First-principles data

We ran r²SCAN on Sc4TiCd5 (P4/mmm) (+1% biaxial strain in the (110) plane) and found that its total magnetic moment per atom is 0.15 μB/atom.

We ran r²SCAN on the cerium ruthenium aluminum carbide Ce2Ru2Al2C (C2/m) (-0.5% uniaxial strain along [100]) (remark: doubtful: the run may have ended in a false, metastable or unconverged electronic or spin state) and found that its total magnetic moment per atom is 0.24 μB/atom.

We ran r²SCAN on LuVNO (P4/mmm) (+4.5% biaxial strain in the (001) plane, other dimensions held) and found that its total magnetic moment per atom is 0.00 μB/atom.

When the lanthanum manganese zinc silicide La2Mn3ZnSi4 (P-4m2) is calculated with BEEF-vdW, the total magnetic moment per atom is 0.69 μB/atom.

When intermetallic Mn3Al5 (Cmmm) (-1.5% biaxial strain in the (001) plane) is calculated with r²SCAN, the total magnetic moment per atom is 0.00 μB/atom.

We ran r²SCAN on CsRbRuCl4Br2 (I-4m2) and found that its total magnetic moment per atom is 0.22 μB/atom.

When the chromium vanadium selenide Cr4VSe8 (P-3m1) is calculated with mBEEF, the total magnetic moment per atom is 1.01 μB/atom.

When ordered CdMnSe0.5Te1.5 (P3m1) is calculated with PBEsol+SOC, the total magnetic moment per atom is 1.25 μB/atom.

When MnPt7 (Cmmm) (+0.75% biaxial strain in the (001) plane) is calculated with mBEEF, the total magnetic moment per atom is 0.59 μB/atom.

When the strontium titanium oxide Sr4Ti4O11 (Amm2) is calculated with v2-sregTM, the total magnetic moment per atom is 0.07 μB/atom.

When the chromium aluminum nitride Cr3AlN2 (P63/mmc) is calculated with DFT-LDA, the total magnetic moment per atom is 0.72 μB/atom.

We ran HSE on intermetallic EuCa2Sn4 (Immm) and found that its total magnetic moment per atom is 1.01 μB/atom.

When intermetallic Fe2PtAl3 (P4/mmm) (+1% uniaxial strain along [100]) is calculated with HSEsol, the total magnetic moment per atom is 0.01 μB/atom.

Experiment gives GdMnSi (P4/nmm) a saturation moment per atom of 1.667 μB (magnetisation). When GdMnSi (P4/nmm) is calculated with TM, the total magnetic moment per atom is 3.11 μB/atom.

We ran HSE on intermetallic PuIn3 (Pm-3m) and found that its total magnetic moment per atom is 0.00 μB/atom.

When NaCrSe2 (R-3m) at ambient pressure is measured, the saturation moment per atom is 0.75 μB (single crystal, in a saturating field, 2 K, SQUID magnetometry). When the sodium chromium selenide NaCrSe2 (P-3m1) (at 3 GPa) is calculated with WC, the total magnetic moment per atom is 0.75 μB/atom.